{"compound": "tetragonal Co2Sn2Th", "space_group": "P4/nmm, No. 129", "method": "DFT (r2SCAN)", "mean atomic volume [A^3/atom]": 19.9}
{"compound": "orthorhombic Al2EuLuO6", "space_group": "Pmc2_1, No. 26", "method": "DFT (r2SCAN)", "mean atomic volume [A^3/atom]": 10.2}
{"compound": "Y2NI2F", "space_group": "Pccm", "method": "r2SCAN+D4", "mean atomic volume [A^3/atom]": 24.8}
{"compound": "triclinic O11Ti8", "space_group": "P1, No. 1", "method": "r2SCAN+U", "mean atomic volume [A^3/atom]": 11.1}
{"compound": "orthorhombic AlF2H", "space_group": "Ima2, No. 46", "method": "DFT (r2SCAN)", "mean atomic volume [A^3/atom]": 10.7}
{"compound": "hexagonal HfMoSi", "space_group": "P-62m, No. 189", "method": "DFT (r2SCAN)", "mean atomic volume [A^3/atom]": 16.4}
{"compound": "Ti5MoSi4", "space_group": "P4/m", "method": "DFT (r2SCAN)", "mean atomic volume [A^3/atom]": 14.9}
{"compound": "orthorhombic mercuric telluride", "space_group": "Pnma, No. 62", "method": "r2SCAN+D4", "mean atomic volume [A^3/atom]": 33.5, "expt.": "HgTe (F-43m): volume 33.70 Å³/atom (diffraction)"}
{"compound": "trigonal Cl2Hf2N", "space_group": "P-3m1, No. 164", "method": "r2SCAN+rVV10", "mean atomic volume [A^3/atom]": 17.3}
{"compound": "tetragonal technetium(VI) oxide", "space_group": "P4/nmm, No. 129", "method": "DFT (r2SCAN)", "mean atomic volume [A^3/atom]": 13.1}
{"compound": "trigonal Ni3Si2Te4", "space_group": "P-3m1, No. 164", "system": "spin-paired calculation", "method": "r2SCAN+rVV10", "mean atomic volume [A^3/atom]": 19.7}
{"compound": "hexagonal AuK9", "space_group": "P6_3/m, No. 176", "method": "DFT (r2SCAN)", "mean atomic volume [A^3/atom]": 72.2}
{"compound": "tetragonal Cl6MnNiRb2", "space_group": "P4/mmm, No. 123", "method": "r2SCAN+U", "mean atomic volume [A^3/atom]": 24.4}
{"compound": "orthorhombic Ca2O5Tl2", "space_group": "Cmcm, No. 63", "method": "DFT (r2SCAN)", "mean atomic volume [A^3/atom]": 14.0}
{"compound": "trigonal Bi2CdMg2", "space_group": "P3m1, No. 156", "method": "DFT (r2SCAN)", "mean atomic volume [A^3/atom]": 28.2}
{"compound": "orthorhombic stannous bromide", "space_group": "Pnnm, No. 58", "method": "DFT (r2SCAN)", "mean atomic volume [A^3/atom]": 35.6}
{"compound": "trigonal AgCaI3", "space_group": "P-3m1, No. 164", "method": "r2SCAN+rVV10", "mean atomic volume [A^3/atom]": 36.9}
{"compound": "monoclinic N3PW", "space_group": "C2/c, No. 15", "method": "DFT (r2SCAN)", "mean atomic volume [A^3/atom]": 10.0}
{"compound": "tetragonal BaCo4O7Sn", "space_group": "I-4, No. 82", "method": "PBE+U", "mean atomic volume [A^3/atom]": 13.3}
{"compound": "monoclinic AlF6KLi2", "space_group": "C2/m, No. 12", "method": "DFT (PBE)", "mean atomic volume [A^3/atom]": 14.0}
{"compound": "trigonal AlGaN2", "space_group": "P3m1, No. 156", "method": "DFT (PBE)", "mean atomic volume [A^3/atom]": 11.2}
{"compound": "hexagonal BaO6Pa2", "space_group": "P6_3/mmc, No. 194", "method": "r2SCANh", "mean atomic volume [A^3/atom]": 14.8}
{"compound": "hexagonal LuNiSi", "space_group": "P-62m, No. 189", "method": "DFT (r2SCAN)", "mean atomic volume [A^3/atom]": 15.6}
{"compound": "orthorhombic FeSiTi", "space_group": "Pnma, No. 62", "method": "DFT (r2SCAN)", "mean atomic volume [A^3/atom]": 13.4, "expt.": "FeSiTi (Ima2): volume 13.23 Å³/atom (diffraction)"}
{"compound": "cubic BFe3Pd", "space_group": "Pm-3m, No. 221", "method": "DFT (r2SCAN)", "mean atomic volume [A^3/atom]": 12.1}
{"compound": "orthorhombic cesium aluminum chloride", "space_group": "Pnma, No. 62", "method": "r2SCAN+rVV10", "mean atomic volume [A^3/atom]": 31.1, "expt.": "volume 32.35 Å³/atom (diffraction)"}
{"compound": "K3PO4", "space_group": "Cmc21", "method": "DFT (PBE)", "mean atomic volume [A^3/atom]": 17.7}
{"compound": "orthorhombic Ge6Mn6Ti", "space_group": "Immm, No. 71", "method": "DFT (r2SCAN)", "mean atomic volume [A^3/atom]": 14.0}
{"compound": "monoclinic ClFPd", "space_group": "P2_1/c, No. 14", "method": "DFT (r2SCAN)", "mean atomic volume [A^3/atom]": 19.0}
{"compound": "monoclinic BiF3Fe2", "space_group": "C2, No. 5", "method": "r2SCAN+U", "mean atomic volume [A^3/atom]": 16.3}
{"compound": "La2IrAuBi2", "space_group": "P-4m2", "method": "DFT (r2SCAN)", "mean atomic volume [A^3/atom]": 28.3}
{"compound": "MgCd2WO6", "space_group": "R3", "method": "r2SCANh", "mean atomic volume [A^3/atom]": 11.5}